Simulation summary

At the DFT (PBEsol) level, Mg2Zn2SSe3 (P3m1) shows a cell volume per atom of 23.4 Å³ per atom. According to CHGNet 0.3.0 (machine-learned potential), cubic NbFeCoSi (F4̄3m, No. 216) (-1.5% uniaxial strain parallel to [110]) has a cell volume per atom of 12.6 Å³ per atom. According to CHGNet 0.3.0 (machine-learned potential), cubic silicon nitride has a cell volume per atom of 8.4 Å³ per atom. In the lab, Si3N4 (P63/m) shows a volume of 10.40 Å³/atom (295 K, diffraction). At the MACE-MPA-0 (machine-learned potential) level, orthorhombic Hf₄ZrC₂N₃ (Imm2, No. 44) (biaxially strained by -1% in the (001) plane) shows a cell volume per atom of 11.9 Å³ per atom. According to DFT (PBE), CuIn (P4/mmm) (started as Cmmm) has a cell volume per atom of 17.8 Å³ per atom. According to DFT (PBE), rhombohedral Pd₄Al₃Sn (R3, No. 146) has a cell volume per atom of 15.8 Å³ per atom. At the DFT (PBE) level, orthorhombic Ba₂SnTiO₆ (Pmm2, No. 25) shows a cell volume per atom of 14.0 Å³ per atom. At the Tersoff (force field) level, diamond-cubic Ge (Fd-3m) (at 1.5 GPa) shows a cell volume per atom of 22.2 Å³ per atom. Measurements on Ge (Fd-3m) at ambient pressure find a volume of 22.63 Å³/atom (298 K, diffraction). At the DFT (PBEsol) level, kalsilite (KAlSiO₄) (P6₃, No. 173) (biaxially strained by -3% in the (112̄0) plane) shows a cell volume per atom of 13.9 Å³ per atom. Experimentally, unstrained KAlSiO4 (P63) has a volume of 14.35 Å³/atom (diffraction). At the DFT (PBE) level, monoclinic TiGeSi (C2/c, No. 15) shows a cell volume per atom of 15.2 Å³ per atom. At the MACE-MPA-0 (machine-learned potential) level, rhombohedral In₃GaS₆ (R3, No. 146) (biaxially strained by -3% in the (0001) plane) shows a cell volume per atom of 20.9 Å³ per atom. According to DFT (PBE), monoclinic LiPSe₂ (Cc, No. 9) has a cell volume per atom of 22.0 Å³ per atom. At the MACE-MPA-0+D3(BJ) (machine-learned potential) level, tetragonal InGa₅Al₂N₈ (I4̄m2, No. 119) (biaxially strained by +1% in the (001) plane) shows a cell volume per atom of 11.7 Å³ per atom. According to PBE+D3(BJ), tetragonal hafnium silicon telluride (HfSiTe) (P4/nmm, No. 129) has a cell volume per atom of 20.8 Å³ per atom. When it is measured, the volume is 21.84 Å³/atom (diffraction). At the DFT (r2SCAN) level, AlH3 (R-3c) (at 3 GPa) shows a cell volume per atom of 7.7 Å³ per atom. In the lab, AlH3 (Pnnm) at ambient pressure shows a volume of 9.52 Å³/atom (293 K, diffraction). According to DFT (PBE), NaBr2F (P4/mmm) has a cell volume per atom of 25.0 Å³ per atom. At the DFT (PBE) level, CoCu3 (Pm-3m) shows a cell volume per atom of 11.8 Å³ per atom. According to DFT-LDA, monoclinic Ga₃AlAs₄ (Cm, No. 8) has a cell volume per atom of 22.2 Å³ per atom. At the DFT-LDA level, tetragonal Si₂GeSn (P4̄m2, No. 115) (biaxially strained by -2% in the (001) plane) shows a cell volume per atom of 23.0 Å³ per atom. At the MACE-MPA-0+D3(BJ) (machine-learned potential) level, orthorhombic TaVO₅ (Pmm2, No. 25) shows a cell volume per atom of 13.2 Å³ per atom. Experiment gives TaVO5 (Pnma) a volume of 16.19 Å³/atom (diffraction). According to optB88-vdW, tetragonal Mg₅S₂Se₂Te (I4̄m2, No. 119) has a cell volume per atom of 26.9 Å³ per atom. According to DFT (PBEsol), tetragonal CaPbSn₂O₆ (P4/mmm, No. 123) has a cell volume per atom of 13.3 Å³ per atom. According to PET-OMAD-S (machine-learned potential), tetragonal Pb₂ZnS₂Te (I4mm, No. 107) (P = 3 GPa) has a cell volume per atom of 25.8 Å³ per atom. At the PBE+U level, Ag2FeSi2O6 (Fdd2) shows a cell volume per atom of 14.3 Å³ per atom.